C6H6N2O2 (P21/c): calculated and measured properties

### Volume
| source | value | notes |
|---|---|---|
| r2SCAN+rVV10 | 8.92 Å³/atom | calculated |
| measured | 9.37 Å³/atom | 295 K, diffraction |
| measured | 8.98 Å³/atom | 100 K, diffraction |